Calculated properties

1. CsSnH (Ama2): GGA-PBEsol bulk modulus 13 GPa
2. AgAt (F$\bar{4}$3m): HISS calculated smallest direct gap 1.848 eV
3. SiGe$_4$C (P3m1), +2.25% axial strain in the [1$\bar{1}$00] direction: HISS energy relative to the unstrained cell 4.637 meV/atom, uniaxial stress, positive in tension 3.622 GPa
4. Na$_2$SnTeO$_6$ (R3), -2% axial strain in the [0001] direction: HSE calculated band gap 4.43 eV
5. Rb$_2$CaThSe$_4$ (P2/m): r²SCAN (remark: without LO-TO splitting) highest zone-center phonon frequency 203 cm⁻¹
6. VTa (P4/nmm), cell parameters taken from VW: revTPSS density of states within about 0.2 eV of the Fermi level 1.387 states/eV per atom, mean Fermi velocity 4.308 10⁵ m/s
7. SiAsH (P3m1), cell parameters taken from SiPH: rev-vdW-DF2 calculated smallest direct gap 3.230 eV
8. Au$_2$InGaSeTe$_3$ (P1), at p = 6 GPa: M08-SO calculated band gap 2.61 eV
9. NbGaF$_6$ (P312): HSE03 calculated band gap 3.84 eV
10. B2 YZn (Pm-3m), at 2 GPa: PET-OMAD-S (machine-learned potential) volume 21.1 Å³ per atom [experiment: YZn (Pm-3m) at ambient pressure: volume 22.56 Å³/atom (diffraction)]
11. MnCo$_2$Sn$_3$ (Cmmm), +1% (100) biaxial strain: GGA-PBEsol lowest optical phonon at the zone centre (negative if imaginary) 86.99 cm⁻¹
12. In$_3$AlSb$_3$As (Pmm2): r²SCAN lowest optical phonon at the zone centre (negative if imaginary) 36.89 cm⁻¹
13. Ti$_3$WO$_8$ (Immm): r²SCAN density 5.900 g/cm³, mean distance to the nearest neighbour 1.960 Å, lattice constant a 5.928 Å, lattice constant b 6.527 Å, lattice constant c 6.625 Å, mean distance from the Ti site to its 6 nearest neighbours 1.980 Å
14. BaSeI (Immm): r²SCAN static dielectric constant 7.0
15. Ba$_4$AsSe$_2$Br (P2/m): HSE mean distance from the Br site to its 6 nearest neighbours 3.435 Å
16. Cr$_4$Ir$_3$Rh (I4/mmm): MS-PBEl (remark: doubtful: the cell and its end members may not have kept one structure) energy of mixing from CrRh and CrIr in the P4/mmm structure -4.124 meV/atom
17. LaPtGe$_2$Al (I4mm): r2SCAN+SOC density of states within about 0.2 eV of the Fermi level 0.351 states/eV per atom
18. HfNbRh6 (P4/mmm): rev-vdW-DF2 (remark: doubtful: it includes the strain energy of another functional's geometry) formation energy -0.62 eV per atom
19. Be$_3$HgS$_3$Se (R3m): DFT-LDA (remark: doubtful: the gap is so narrow that the bands may be inverted) mean electron effective mass 0.15 electron masses
20. W8Al3C (P422): rev-vdW-DF2 density of states within about 0.4 eV of the Fermi level 0.637 states/eV per atom
21. Rb2MnCl5Br (I4mm): SCAN+rVV10 (remark: doubtful: it includes the strain energy of another functional's geometry) formation energy -1.75 eV per atom
22. Ca$_4$P$_2$IBr (P2/m): GGA-PBEsol lowest optical phonon at the zone centre (negative if imaginary) 56.87 cm⁻¹
23. Ca$_8$Cd$_3$Ag (P422): GGA-PBEsol bulk modulus 29 GPa
24. Sn$_3$NO$_4$F$_3$ (R3): GGA-PBEsol shear modulus (Hill average) 4.29 GPa, Young's modulus (Hill average) 11.58 GPa, elastic constant C11 21.59 GPa, elastic constant C12 12.01 GPa, elastic constant C13 3.33 GPa